{"formula": "Sc2YN3", "sg": "I4/mmm", "xc": "PBEsol", "remark": "doubtful", "lowest optical phonon at the zone centre (negative if imaginary) [cm⁻¹]": -57.88}
{"formula": "MoSSe", "sg": "P63mc", "case": "two-dimensional structure, 3 layers", "xc": "HSE06@PBE", "computed band gap [eV]": 0.74, "experiment": "MoSSe (P3m1): band gap 1.96 eV (film, 1 layer, 13 K, scanning tunnelling spectroscopy)"}